Cu(100) (clean surface), ordered monolayer of the thiol C8H18S (R-SH → RS* + ½ H2, R = octyl), molecular coverage 4.51 nm⁻², 2 per periodic cell; rev-vdW-DF2 (remark: this kind of calculation missed its lab check; without the metal adatoms that real thiolates bind; such changes were mostly too negative); ΔWF upon coating: -1.92 eV
unimolecular decomposition of NiO(OH)(g) to Ni(OH)(g) and O(g); r2SCAN-D4//ωB97X-D3(BJ) (remark: not checked against measurements); bond dissociation energy D_0: 4.41 eV
rutile cobalt(II) fluoride; rev-vdW-DF2 (remark: open d shells are described poorly without a U; only collinear orders in a small cell were searched); total magnetization per formula unit: 0.00 μB; largest local moment: 2.61 μB; vs experiment: ordered moment = 2.57 μB (rutile, powder, for Co, neutron diffraction)
HNMe2 adsorbed on α-cristobalite SiO2(101) with 2.4 OSiMe3 and 2.4 OH per nm², associative (non-dissociative) adsorption at 0.61 nm⁻²; CCSD(T)-corrected RPA+rSE//r2SCAN+rVV10 (remark: not checked against measurements; distant slab atoms move, so it may depend on the cell's size; one of several forms of this termination); adsorption energy (negative if bound): -0.62 eV
SiH(NMe2)3 adsorbed on amorphous InGaZnO4 with 6.9 OH per nm², associative (non-dissociative) adsorption at 0.86 nm⁻²; RPBE-D3//r2SCAN+rVV10 (remark: not checked against measurements; one small patch, and a learned potential made the glass; the surface is metastable, as it has a lower form; at best metastable, as a reacted form is lower in r2SCAN+rVV10); adsorption energy (negative if bound): -0.98 eV
α-silicon nitride, Li_Si defect, substitutional on Wyckoff letter c (multiplicity 6), nitrogen coordination number 4, mean neighbour distance 1.74 Å; DFT-HSE06 (remark: this charge state isn't settled); d_min(Li–N), q = -3: 1.88 Å; off-centre displacement of the Li atom at charge -3: 0.05 Å
SiHN(C(CH3)(NCH(CH3)2))(CH(CH3)2)* dissociation on Si-terminated NiSi2(111) (forming SiN(C(CH3)(NCH(CH3)2))(CH(CH3)2)* + H*); rev-vdW-DF2; Si-H bond length in the transition state (breaking bond): 1.95 Å; ν_imag of the transition state (magnitude, slab frozen): 739 cm^-1; net Bader charge of the adsorbate at the transition state: -0.39 e; ZPE correction to the forward barrier: -0.08 eV
monoclinic hafnium oxide, Mo_Hf defect, ground-state structure at each charge state q; DD-r2SCAN (remark: not checked against measurements); V_rel (q = 0): -2.7 Å3
La,Sc-codoped polar orthorhombic (Pca2_1) Hf0.5Zr0.5O2 with La on 3.12% and Sc on 3.12% of the cation sites and compensating vacancies on 1.56% of the O sites, mechanically free, single SQS configuration Hf15Zr15LaScO63, uniform polarization flip, spacer layers turn polar and polar layers turn into spacers; DFT-r2SCAN (remark: not checked against measurements); energy of the polarization-reversed state with respect to the starting state, for a fixed dopant arrangement: 14.0 meV per formula unit; switched charge density along c divided by two (Ps): 46.5 μC/cm²
TiN(100) (clean surface), reaction Ru(chd)(CO)3 → C9H7O3Ru* + H* (by C-H scission, with the H going to the surface's N; Ru(chd)(CO)3 = tricarbonyl(1,3-cyclohexadiene)ruthenium), surface cell area 1.16 nm²; optB88-vdW//r2SCAN+rVV10 (remark: r2SCAN+rVV10 missed its lab check on barriers); reaction barrier from the adsorbed state: 1.36 eV; transition-state energy relative to the separated reactants: 0.02 eV
graphene-supported Ru_5 cluster, unreacted on the surface; r2SCAN+rVV10 (remark: this method missed its lab check); energy of the heaped or upright form less the flat-lying form: -1.43 eV
free-standing (101) slab of polar orthorhombic (Pca21) ZrO2 with 8 cation layers, c-axis polarization, substitution of 2 F for one O on both sides of the slab (3 per side, cell area 37 Å²); PBEsol on r2SCAN+rVV10 geometries (remark: not checked against measurements; it may have no barrier to the lower form; only metastable); vacuum-level shift on going from the negatively to the positively polarised face: -0.95 eV
Pbcn Hf0.5Zr0.5O2 (110) slab in vacuum (6 cation layers), Miller indices referred to a 5.0 × 5.7 × 5.2 Å cell, alternating Hf and Zr planes, clean surface; r2SCAN+rVV10 (remark: not checked against measurements); mean bond length of surface oxygen with 2 cation neighbours: 2.00 Å; avg. Bader charge of surface O (CN = 2): -1.25 e; mean bond length of surface oxygen with 3 cation neighbours: 2.09 Å; avg. Bader charge of surface O (CN = 3): -1.35 e
Si–Ar pair (neutral atoms, isolated), lowest-energy state found, ratio of the interatomic potential to the unscreened nuclear repulsion; scalar-relativistic r2SCAN (remark: not checked against measurements); V(r)/[Z₁Z₂e²/(4πε₀r)] at a separation of 0.45 Å: 0.107; V(r)/[Z₁Z₂e²/(4πε₀r)] at a separation of 0.5 Å: 0.0885; V(r)/[Z₁Z₂e²/(4πε₀r)] at a separation of 0.6 Å: 0.0628; V(r)/[Z₁Z₂e²/(4πε₀r)] at a separation of 0.7 Å: 0.0470; V(r)/[Z₁Z₂e²/(4πε₀r)] at a separation of 0.8 Å: 0.0368; V(r)/[Z₁Z₂e²/(4πε₀r)] at a separation of 0.9 Å: 0.0289
one tin atom on an unsupported, defect-free hexagonal bilayer of SiO2; rev-vdW-DF2 on r2SCAN+rVV10 geometries (remark: the same calculation in r2SCAN+rVV10 missed its lab check); E_ads at the most favorable site, referenced to the isolated atom, positive for binding: 0.24 eV; ΔETS for atom permeation, referenced to the gas-phase atom: 1.49 eV
gaseous pyrrolidine; binary-encounter-Bethe (BEB) theory on Hartree-Fock orbitals with an ωB97M-V threshold (remark: not checked against measurements); total cross section for ionization by electron impact at 70 eV: 12.4 Å²; total cross section for ionization by electron impact at 100 eV: 12.1 Å²; total cross section for ionization by electron impact at 200 eV: 9.72 Å²; total cross section for ionization by electron impact at 500 eV: 5.72 Å²; total cross section for ionization by electron impact at 1000 eV: 3.47 Å²
*SiH4 → *SiH3 + *H on NbSi2(10-12) (Si-terminated); RPBE//rev-vdW-DF2; ETS − EIS, with the adsorbed reactant as initial state: 0.04 eV; ETS relative to the gas-phase reactant: -0.18 eV
acetone adsorbed on bare Si(100), with buckled dimers (p(2×2)), associative (non-dissociative) adsorption at 0.85 nm⁻²; ωB97M-V//r2SCAN+rVV10 (remark: the same calculation in r2SCAN+rVV10 missed its lab check); adsorption energy (negative if bound): -2.35 eV
scission of the Si-N bond of Si(NH2)3-NHSi(OH)3 (a Si3N4 model cluster) by OH⁻ in aqueous solution, extra explicit waters: 3, etchant: 1 M, mechanism: associative, path: alternative to the lowest found; PBE0-D3(BJ)/SMD//B3LYP-D4 (remark: this method missed its lab check; ωB97M-V's Si-N barriers are far below those from measured etch rates); largest free energy barrier at 25 °C measured from the reactants or any preceding minimum: 56.2 kJ/mol
Ge–Mo pair (neutral atoms, isolated), putative electronic ground state; scalar-relativistic r2SCAN; HOMO energy at 1.3 Å: -3.59 eV; HOMO energy at 1.4 Å: -3.89 eV; HOMO energy at 1.5 Å: -4.13 eV; HOMO energy at 1.6 Å: -4.34 eV; HOMO energy at 1.8 Å: -4.65 eV; HOMO energy at 2 Å: -4.86 eV
monoclinic (P21/c) Hf0.5Zr0.5O2 with Y on 3.12% of the cation sites, Sc on 3.12% of the cation sites and compensating vacancies on 1.56% of the O sites, stress-free, one quasi-random Hf15Zr15YScO63 cell; r2SCAN+rVV10 (remark: not checked against measurements); direction-averaged optical permittivity: 4.68
SnF4 surface with (001) orientation, reaction Sn(hfac)2* + 2 F* → Sn vacancy + SnF2(hfac)2(g) at a top Sn atom (originally bonded to 6 F), 1.65 nm² supercell; r2SCAN+rVV10 (remark: not checked against measurements); desorption energy (E_des) of the etch product: 3.46 eV
amorphous oxide with a metal composition of In:Ga:Zn = 5:1:3, O atom (bonded to 1 Ga and 2 Zn; 3.26 Å from the defect) at an O vacancy holding one H (charge +1; as H on metal; the missing O was bonded to 2 In and 2 Zn; nearest metals Zn at 1.7 Å, In at 2.5 Å, In at 2.7 Å, Zn at 2.8 Å and Ga at 3.1 Å); DFT-r2SCAN (remark: not checked against measurements; a learned potential made the glass; includes a lasting rearrangement of the glass; without the cell's charged background, about 0.2 eV higher per unit of positive charge; with the core hole its sign may differ); O 1s binding energy shift in the initial-state approximation, relative to the O mean in the pristine film: -0.56 eV; defect-induced initial-state shift in the O 1s binding energy of the same atom: 0.06 eV
GaN, layered hexagonal, buckling suppressed by constraint, Sc dopant on 25% of cation sites, wz (0001) in-plane lattice, ε∥ = +1%, 1 SQS, Ga36Sc12N48; HSE06 on r2SCAN+rVV10 geometries (remark: this method missed its lab check); theoretical band gap (counting any defect levels): 3.09 eV
Al–N bond cleavage in Al(OH)2(H2O)-NHAl(OH)2(H2O) (a cluster model of AlN) by HF2⁻ in aqueous solution, 3 added explicit waters, c(etchant) = 1 mol/L, via initial addition of the new group to the metal; ωB97M-V/SMD//B3LYP-D4 (remark: this method missed its lab check; includes the metal's uptake of water; the metal may hold too few waters; forms with a further bridge, which can be much lower, were left out); G(reactant complex) − G(separated reactants) at 25 °C: -1.1 kJ/mol; free energy of the Al–F bond-forming transition state TS1 relative to the isolated reactants at 25 °C: 26.9 kJ/mol; Gibbs energy change at 25 °C from the separated reactants to the first intermediate (bond uncleaved, metal bearing a new group other than water): -34.1 kJ/mol; G(TS2) − ΣG(isolated reactants) for the Al–F bond-forming step at 25 °C: 8.6 kJ/mol; free energy of intermediate 2, with the bond unbroken and a new non-aqua ligand on the metal centre, relative to the isolated reactants at 25 °C: -65.8 kJ/mol; free energy of the third transition state (Al-N bond breaking) with respect to the isolated reactants at 25 °C: -23.0 kJ/mol
Nb–Ta pair (neutral atoms, isolated), energy: CM frame, scattering: classical, potential: repulsive part, state: lowest found; scalar-relativistic ωB97M-V (remark: not checked against measurements); elastic momentum-transfer cross section Qm at 100 eV: 4.66 Å²; elastic momentum-transfer cross section Qm at 300 eV: 3.16 Å²; elastic momentum-transfer cross section Qm at 1000 eV: 1.87 Å²; elastic momentum-transfer cross section Qm at 3000 eV: 1.05 Å²
bare α-Al2O3(0001), Ti atom (bonded to 4 O, and to 3 O of the surface) of intact adsorbed Ti(OiPr)4, coverage 0.73 per nm²; r2SCAN on r2SCAN+rVV10 geometries (remark: less sure, as electrons probably drifted into a level that the hole pulls down); Ti Bader charge (core-hole state, incl. hole charge): 2.04 e; screening electrons gained by the adsorbate with the core hole (Bader count, which overstates charge transfer): 0.50
bixbyite yttrium oxide, La_Y defect, site 8a, first coordination shell 6 × O, average site–O distance 2.28 Å; DFT-r2SCAN (remark: this charge state isn't settled); d_min(La–O), q = +1: 2.36 Å; off-centre displacement of the La atom at charge +1: 0.03 Å
elementary step cyclo[C(CHCH)CH(O)CHCHCHCH]* → cyclo[C(CHC)CH(O)CHCHCHCH]* + H* on the Ru(10-11) surface; optB88-vdW//rev-vdW-DF2 (remark: not checked against measurements); reaction energy at infinite separation of the adsorbed species: -0.35 eV
Ru(C2H4)F4(ads) on RuAl(100) with Al termination; rev-vdW-DF2; net adsorbate charge (Bader partitioning of the electron density): -2.52 e; work function shift on adsorption at 1 adsorbate per 1.07 nm²: 0.68 eV; upper end of the adsorbate's harmonic vibrational spectrum: 3124 cm^-1
single copper adatom on Ta(110) whose surface layer is a quarter Ni; DFT-PBEsol (remark: the added element's arrangement is assumed); place-exchange energy with a surface atom: 0.443 eV
tungsten disilicide (WSi2) [I4/mmm], glide on (110) with slip vector 1/2[1-11], interplanar spacing at the slip plane 2.34 Å, 3% tensile strain normal to the slip plane, work against the constant normal stress included; LDA on r2SCAN geometries (remark: not checked against measurements); unstable stacking energy, atoms relaxed only perpendicular to the fault plane: 2011 mJ/m²